| Compound | Symmetry | measured | Functional | Volume [Å³ per atom] |
|---|---|---|---|---|
| Mg2Ga2Al3 | C2/m | - | r2SCAN meta-GGA | 18.2 |
| tetragonal sodium lutetium sulfide | I4₁/amd, #141 | NaLuS2 (R-3m): volume 21.69 Å³/atom (300 K, diffraction) | r2SCAN meta-GGA | 21.1 |
| monoclinic vanadium tetraphosphide | C2/m, #12 | - | MACE-MPA-0 (machine-learned potential) | 14.9 |
| monoclinic YSc₂N₃ | P2₁/m, #11 | - | DFT (PBEsol) | 12.2 |
| Gd2B3C2 | Cmmm | - | r2SCAN meta-GGA | 12.5 |
| orthorhombic LaSO | Cmce, #64 | volume 19.43 Å³/atom (diffraction) | MACE-MPA-0 (machine-learned potential) | 19.6 |
| orthorhombic Ag₂C₂N₂TeS | Pmn2₁, #31 | - | DFT (PBEsol) | 22.7 |
| monoclinic LaCu₂Ag₂Si₂ | P2/m, #10 | - | r2SCAN meta-GGA | 17.3 |
| orthorhombic MgCd₂Y₃Cu₃ | Amm2, #38 | - | DFT (PBEsol) | 20.2 |
| orthorhombic TiCoP | Pnma, #62 | - | PET-OMat-S (machine-learned potential) | 12.2 |
| Cs3K2LiBi2 | R-3m | - | r2SCAN meta-GGA | 44.1 |
| tetragonal CdHgGeSiP₄ | I4̄, #82 | - | r2SCAN meta-GGA | 21.8 |